{"compound": "rhombohedral Na4Bi3SbSe8", "space_group": "R-3m", "method": "PBE", "average electron effective mass [mₑ]": 0.25}
{"compound": "monoclinic Bi2ScSbSe2Te4", "space_group": "Pm", "system": "sheet, layer count 2", "method": "LDA", "remark": "doubtful", "electron affinity χ [eV]": 4.45}
{"compound": "monoclinic Ga3AlN4(010) slab", "space_group": "Cm", "system": "4.7 Å thick", "method": "HSE06@PBE", "ionisation energy [eV]": 6.30}
{"compound": "orthorhombic HfV2TiO8", "space_group": "Cmm2", "method": "PBE", "net spin moment [Bohr magnetons per atom]": 0.17}
{"compound": "monoclinic ZrSiN2O(010) slab", "space_group": "Cc", "system": "8.6 Å thick", "method": "HSE06", "electron affinity χ [eV]": 3.08}
{"compound": "Pd2Au3Ag", "space_group": "C2/m", "system": "(100) surface, 11.6 Å film", "method": "EAM (force field)", "γ_surf [J/m²]": 1.10}
{"compound": "CaC2-type lutetium dicarbide(100) slab", "system": "3.5 Å thick", "method": "PBEsol", "γ_surf [J/m²]": 1.22}
{"compound": "orthorhombic Ti2TaAl3", "space_group": "Pmmm", "method": "MACE-MPA-0 (machine-learned potential)", "remark": "without LO-TO splitting", "highest phonon wavenumber at q = 0 (without LO–TO splitting) [cm-1]": 292}
{"compound": "monoclinic NiCu(100) slab", "space_group": "C2/m", "system": "16.2 Å thick", "method": "PBEsol", "electron work function [eV]": 5.16}
{"compound": "scheelite-type sodium perrhenate(001) slab", "system": "5.8 Å thick", "method": "r2SCAN", "electron affinity χ [eV]": 4.31}
{"compound": "monoclinic GePbSi2C3Sn", "space_group": "Cm", "method": "PBE+D3", "DOS within ~0.4 eV of E_F [states/eV per atom]": 0.106}
{"compound": "orthorhombic PtPdGeSi(100) slab", "space_group": "Pmn21", "system": "5.3 Å thick", "method": "PBEsol", "electron work function [eV]": 4.70}
{"compound": "alpha-tin monoxide", "system": "point defect Bi_Sn, site fraction 1/16", "method": "r2SCAN+D3(BJ)", "a-axis lattice constant [Å]": 3.798, "cell parameter along the c axis [Å]": 4.690, "⟨d⟩ from the doped site to its 4 NNs [Å]": 2.253, "change in average atomic volume [%]": -1.663}
{"compound": "SnS2", "space_group": "I-42d", "system": "(110) surface, 8.1 Å film", "method": "HSE06@PBE", "electron affinity χ [eV]": 4.57, "measured": "SnS2 (P-3m1): electron affinity = 4.16 eV (single crystal, 300 K, slight surface contamination, possible band bending, XPS and IPES)"}
{"compound": "rhombohedral ZnCdGeSiO6", "space_group": "R3", "system": "point defect Al_Cd, site fraction 1/4", "method": "r2SCAN", "substitution energy [eV]": -1.33}
{"compound": "L12 trinickel silicide(111) slab", "system": "6.1 Å thick", "method": "PBEsol", "electron work function [eV]": 5.04}
{"compound": "orthorhombic cesium lead bromide(010) slab", "space_group": "Pnma", "system": "9.1 Å thick", "method": "PBEsol", "mean nearest-neighbor separation [Å]": 2.962, "film thickness (nucleus to nucleus) [Å]": 7.091, "minimum interatomic distance [Å]": 2.767}
{"compound": "CsCl-type LiAg", "space_group": "Pm-3m", "method": "PBEsol", "DOS within ~0.4 eV of E_F [states/eV per atom]": 0.288, "polycrystalline shear modulus in the Voigt-Reuss-Hill approximation [GPa]": 13.01, "Young's modulus (Voigt–Reuss–Hill average) [GPa]": 35.92, "largest normal-mode wavenumber at the simulation cell's Brillouin-zone center [cm-1]": 391.8, "Poisson's ratio (Hill)": 0.381}
{"compound": "monoclinic Mg3ZnO4", "space_group": "P21/m", "system": "point defect F_O (next to 3 Mg and 3 Zn), site fraction 1/16", "method": "SevenNet-l3i5 (machine-learned potential)", "substitution energy [eV]": 0.85}
{"compound": "tetragonal Al2PAs", "space_group": "P-4m2", "system": "neutral point defect As_Al, 32-atom simulation cell, with respect to the elemental phases", "method": "PBE", "defect formation energy [eV]": 2.40}
{"compound": "ZnGeN2", "space_group": "R3m", "system": "(11-20) surface, 9.7 Å film", "method": "LDA+U", "remark": "doubtful: it includes the strain energy of another functional's geometry", "γ_surf [J/m²]": 1.63}
{"compound": "HfZrSi2O8", "space_group": "Pm", "system": "neutral O interstitial, 24-atom cell, from the pure elements", "method": "MACE-MPA-0+D3(BJ) (machine-learned potential)", "defect formation energy [eV]": 1.56}
{"compound": "alpha-nickel(II) sulfide", "space_group": "P63/mmc", "method": "SevenNet-0 (machine-learned potential)", "ΔE_f [eV per atom]": -0.27, "measured": "formation enthalpy = -92.8 kJ/mol, or -0.481 eV/atom (NiAs type, 298 K)"}
{"compound": "K4NaCl5", "space_group": "I4/m", "method": "PBEsol", "a-axis lattice constant [Å]": 9.631, "cell parameter along the c axis [Å]": 6.135}
{"compound": "monoclinic IrPtNi2Si4", "space_group": "Pm", "system": "point defect Ge_Si (next to 2 Ir, 3 Ni and 1 Pt), 25% Ge doping", "method": "LDA", "DOS within ~0.4 eV of E_F [states/eV per atom]": 0.318}
{"compound": "cuprite (cuprous oxide)", "system": "(111) slab, 12.2 Å thick", "method": "HSE06", "ionisation energy [eV]": 5.57, "measured": "ionisation energy = 5.78 eV ((111) face, 90 K, 6 eV laser photoemission)"}
{"compound": "orthorhombic MoB4 (molybdenum tetraboride)", "space_group": "Immm", "system": "(110) slab, 7.6 Å thick", "method": "PBE", "electron work function [eV]": 4.99}
{"compound": "trigonal HfZrSe4", "space_group": "P-3m1", "system": "neutral point defect Zr_i, 24-atom simulation cell, with respect to the elemental phases", "method": "PET-OMat-S (machine-learned potential)", "remark": "doubtful: it includes the strain energy of another functional's geometry", "defect formation energy [eV]": -1.24}
{"compound": "monoclinic NbWS2Se2", "space_group": "Pm", "system": "sheet, 1-layer slab", "method": "MACE-MPA-0 (machine-learned potential)", "remark": "doubtful: it includes the strain energy of another functional's geometry", "ΔE_f [eV per atom]": -0.84}
{"compound": "rhombohedral SnAlInGeO6", "space_group": "R3", "method": "PBE", "ΔE_f [eV per atom]": -1.68}
{"compound": "Al2CS", "space_group": "P3m1", "system": "(11-20) surface, 6.9 Å film", "method": "PBE", "ionisation energy [eV]": 4.89}
{"compound": "rhombohedral ScInAlGaO6", "space_group": "R3", "method": "PBEsol", "static relative permittivity": 15.1}